DFT results

* D019 MoCo$_{3}$ (space group P6$_{3}$/mmc, hexagonal): PBEsol magnetic moment per atom 0.2 Bohr magnetons per atom
* monoclinic InGa$_{2}$Sb$_{3}$ (space group Cm, monoclinic): SevenNet-0 (machine-learned potential) VRH shear modulus G 13.80 GPa, Young's modulus (Voigt–Reuss–Hill average) 36.93 GPa, Hill-averaged Poisson ratio 0.338, empirical-model Hv 2.083 GPa, longitudinal sound speed in the polycrystalline material 3.255 km s⁻¹, v$_{t}$ (polycrystal) 1.609 km s⁻¹
* monoclinic ordered Sb$_{2}$S$_{1.5}$Te$_{1.5}$ (space group Cm, monoclinic), freestanding sheet, 1-layer slab: revPBE+D3 (remark: doubtful) conduction band minimum below the vacuum level 4.7 eV
* ordered Hf$_{0.5}$Ti$_{0.5}$Te$_{2}$, freestanding sheet: HSE06 calculated occupied-unoccupied gap 0.053 eV
* layered LiNbO$_{2}$ (11-20), d$_{slab}$ = 7.2 Å: PBE calculated band gap 0.4 eV
* orthorhombic ordered Zr$_{0.5}$Ti$_{0.5}$C (010) (space group Pmmn, orthorhombic), d$_{slab}$ = 9.1 Å: PBE E$_{vac}$ − E$_{F}$ 4.1 eV
* GeSi3C3Sn (space group Pmm2), neutral Sn vacancy, 32-atom cell, from the pure elements: PET-MAD-S 1.6 (machine-learned potential) energy of formation -0.2 eV
* 3C-SiC (space group F-43m), (110) surface, 6.2 Å film, hydrogen-capped: PBE0@PBE E$_{vac}$ − E$_{VBM}$ 6.2 eV
* orthorhombic TiCoPtAl (space group Pmmm, orthorhombic): PBE formation energy per atom -0.7 eV/atom
* rhombohedral TlGaTeS (space group R3m, rhombohedral), freestanding sheet, 1-layer slab: LDA (remark: doubtful: it includes the strain energy of another functional's geometry) formation energy per atom -0.2 eV/atom
* rhombohedral SnSb$_{2}$S$_{2}$Te$_{2}$ (space group R3m, rhombohedral), As-on-Te substitution (3-fold site), substitution level 1/8: PET-MAD-S 1.6 (machine-learned potential) (remark: doubtful: it includes the strain energy of another functional's geometry) substitution energy 0.2 eV
* MgCl2 (space group Pna21): r2SCAN atomic volume 28 Å³/atom; vs measured: MgCl2 (P-3m1): volume 22.68 Å³/atom (diffraction)
* hexagonal ZrTi$_{2}$C (space group P6$_{3}$/mmc, hexagonal), P-on-C substitution, doped with 25% phosphorus: r2SCAN electronic DOS in a window of about ±0.4 eV centered on the Fermi energy 0.797 states/eV per atom
* monoclinic InGa$_{3}$AsPSb$_{2}$ (010) (space group Cm, monoclinic), d$_{slab}$ = 10.5 Å: HSE06 calculated minimum direct band gap 1.437 eV
* tetragonal CsKH$_{2}$F$_{4}$ (space group I422, tetragonal): PBEsol direction-averaged hole mass m$_{h}$ (harmonic mean) 2.914 m_0
* Mo3RbTe3 (space group P63/m), (0001) facet, film 6.9 angstroms in thickness: PBE E$_{vac}$ − E$_{F}$ 4.0 eV
* InGaAl2O6 (space group R32, No. 155): PBE atomic volume 10 Å³/atom
* orthorhombic PdNiSi$_{2}$ (110) (space group Pmc2$_{1}$, orthorhombic), d$_{slab}$ = 8.8 Å: PBE (remark: doubtful: it includes the strain energy of another functional's geometry) E$_{surf}$ 1.3 J m⁻²
* CdSc2O4 (space group Fd-3m), neutral Sc vacancy, 28-atom cell: r2SCAN mean radial displacement of the defect's first coordination shell (positive outward) 0.247 angstrom, maximum atomic displacement in the host lattice 0.283 angstrom
* Sr2Si (space group Pnma): HSE06@PBE calculated band gap 0.8 eV
* tetragonal WSi$_{2}$ (110) (space group I4/mmm, tetragonal), d$_{slab}$ = 11.4 Å: PBE E$_{vac}$ − E$_{F}$ 4.3 eV; vs measured: WSi2 (I4/mmm): work function 4.7 eV (approximate mid-value of reported values)
* layered hexagonal ScN, Sb-on-N substitution, substitution level 1/16: SevenNet-l3i5 (machine-learned potential) substitution energy 6.7 eV
* orthorhombic Co$_{4}$HfZrGe$_{4}$ (space group Cmmm, orthorhombic): LDA atomic volume 14 Å³/atom
* tetragonal ordered Hf$_{0.5}$Zr$_{2.5}$N$_{4}$ (space group I-4, tetragonal): HSE06@PBE calculated band gap 2.7 eV
* alpha-cristobalite SiO$_{2}$ (100) (space group P4$_{3}$2$_{1}$2, tetragonal), d$_{slab}$ = 10.2 Å: PBE E$_{vac}$ − E$_{VBM}$ 7.1 eV; vs measured: SiO2 (amorphous): ionisation energy 9.4 eV
* orthorhombic BiSbS$_{2}$Br$_{2}$ (space group Pmn2$_{1}$, orthorhombic): PBE+D3(BJ) CBM effective mass 0.40 m_0
* orthorhombic NiGe (100), d$_{slab}$ = 8.1 Å: r2SCAN E$_{vac}$ − E$_{F}$ 4.8 eV
* AlCu (space group P21/m), (010) surface, 8.1 Å film: PBE+D4 (remark: doubtful) electronic DOS in a window of about ±0.2 eV centered on the Fermi energy 0.359 states/eV per atom
* cubic Ta$_{2}$MoCo (space group Fm-3m, cubic): LDA magnetic moment per atom 0.2 Bohr magnetons per atom
* trigonal ordered Sn$_{0.75}$Ge$_{0.25}$Se$_{2}$ (space group P-3m1, trigonal), freestanding sheet, 2-layer slab: r2SCAN+D3(BJ) E$_{vac}$ − E$_{VBM}$ 6.1 eV
* monoclinic ordered PbS$_{0.8}$Se$_{0.2}$ (space group C2/m, monoclinic), neutral Cu in an interstitial position, 30-atom supercell, elemental reference states: MACE-MPA-0 (machine-learned potential) energy of formation 0.8 eV
* tetragonal CoNiGeSi (space group P4mm, tetragonal): LDA frequency of the lowest Γ-point optical mode (negative values denote imaginary frequencies) 161.9 1/cm